Simulation summary

Task: estimate the vdW-DF3-opt2 result for BaCa2Mg in Fm-3m.
Answer: DOS near EF (about ±0.2 eV) 0.779 states/eV per atom

Task: estimate the HSE06 hybrid DFT result for BaSr5Se3Te3 in Cm.
Answer: calculated bandgap 2.52 eV

Q: What does r2SCAN meta-GGA give for CsNbCl6 in R-3 (at 2 GPa) (remark: doubtful: two programs disagree under PBEsol)?
A: The atomic volume is 26.6 Å³/atom.

Q: What does mTASK give for GaAl5P3Bi3 in Pmm2?
A: The calculated bandgap is 0.41 eV.

Q: What does PET-OMat-S (machine-learned potential) give for ZrTi3Au4Al4 in C2/m?
A: The Debye temperature ΘD from the average sound velocity is 317.8 K.

Q: What does GGA-PBEsol give for Li2InO2F in P-3m1?
A: The electron effective mass is 0.47 m₀.

As measured, CoSi2 (cubic, Fm-3m) at ambient pressure has a density of 5 g/cm³.
Task: estimate the r2SCAN meta-GGA result for CoSi2 in I4/mcm (at 3 GPa).
Answer: unit cell dimension a 5.409 Å, cell parameter along the c axis 4.778 Å, ρ_calc 5.470 g/cm^3, avg. NN distance rNN 2.361 Å, distance from silicon to the closest atom in its first coordination shell 2.361 Å and longest Si–neighbour distance in the first coordination sphere 2.424 Å

Task: estimate the GGA-PBEsol result for Mg3Zn2S3Se2 in R3m (uniaxial strain ∥ [1-100]: -2.25%, transverse dimensions constant).
Answer: calculated smallest direct gap 1.957 eV

Task: estimate the vdW-DF2 result for MgLaScPt2 in F222.
Answer: atomic volume 23.8 Å³/atom

Q: What does r2SCAN meta-GGA give for RbMgTlF4 in I4mm (-1.2% biaxial strain in the (001) plane)?
A: The energy relative to the unstrained structure is 1.616 meV/atom and the average in-plane stress (tensile positive) is -1.345 GPa.

In experiments on unstrained WIr (Pmma), the volume is 14.78 Å³/atom (diffraction).
Q: What does r²SCAN+SOC give for B19 WIr (+0.8% equibiaxial strain in (001))?
A: The atomic volume is 15.0 Å³/atom.

Q: What does rVV10 give for CaMgAsI in R-3m (remark: without LO-TO splitting)?
A: The highest-frequency Γ mode without LO–TO splitting is 276 1/cm.

Q: What does r2SCAN meta-GGA give for Ba2SrSb2 in P-3m1?
A: The ΔHf is -1.24 eV per atom.

Task: estimate the SevenNet-l3i5 (machine-learned potential) result for W2Si in I4/mcm (remark: without LO-TO splitting).
Answer: highest-frequency Γ mode without LO–TO splitting 486 1/cm

Q: What does BLYP give for Nb3Mo2Pd in P4/mmm?
A: The DOS near EF (about ±0.2 eV) is 0.888 states/eV per atom.

Task: estimate the r2SCAN meta-GGA result for NaYBi2O6 in R3.
Answer: ρ_calc 6.968 g/cm^3, avg. NN distance rNN 2.183 Å, unit cell dimension a 5.774 Å, cell parameter along the c axis 15.50 Å and mean Y-site bond distance (CN = 6) 2.285 Å

Q: What does WC give for InGa3VSb5 in R3m?
A: The net magnetization is 0.21 μ_B/atom.

Task: estimate the TPSS result for PtSBr2 in P2_1/m.
Answer: directionally averaged hole effective mass (harmonic mean) 1.318 m₀

Experimentally, unstrained IrSb3 (skutterudite, Im-3) has a thermal conductivity of 16 W/(m K) (approximate) and a thermal conductivity of 20 W/(m K) (polycrystal, 298 K, hot-pressed).
Task: estimate the PET-MAD-S 1.6 (machine-learned potential) result for IrSb3 in Im-3 (-1.6% biaxial strain in the (111) plane).
Answer: orientation-averaged phonon thermal conductivity at 300 K 14.27 W/(m K), κL perpendicular to c at 300 K 14.24 W/(m K), c-axis lattice thermal conductivity at 300 K 14.32 W/(m K) and κl,avg (300 K, no isotope scattering) 14.38 W/(m K)

Task: estimate the GGA-PBEsol result for CsLiS in P-6m2 (remark: doubtful).
Answer: directionally averaged hole effective mass (harmonic mean) 1.393 m₀

Q: What does CHGNet 0.3.0 (machine-learned potential) give for NbV3Ni8 in Immm (under biaxial strain of +1% in the (001) plane, other dimensions fixed) (remark: without LO-TO splitting)?
A: The highest-frequency Γ mode without LO–TO splitting is 234 1/cm.

Q: What does HSE06 hybrid DFT give for Cs2Al2P2S in C2/m (under biaxial strain of +2% in the (001) plane, other dimensions fixed) (remark: without LO-TO splitting)?
A: The highest-frequency Γ mode without LO–TO splitting is 421 1/cm.

Task: estimate the GGA-PBEsol result for LuGa4N5 in I4/m.
Answer: Debye temperature ΘD from the average sound velocity 572.6 K

Q: What does r2SCAN meta-GGA give for BiTeF in P63mc (+2% biaxial strain in the (0001) plane)?
A: The unit cell dimension a is 4.257 Å, the cell parameter along the c axis is 10.81 Å, the ρ_calc is 6.962 g/cm^3, the avg. NN distance rNN is 2.722 Å, the distance from bismuth to the closest atom in its first coordination shell is 2.574 Å and the longest Bi–neighbour distance in the first coordination sphere is 2.574 Å.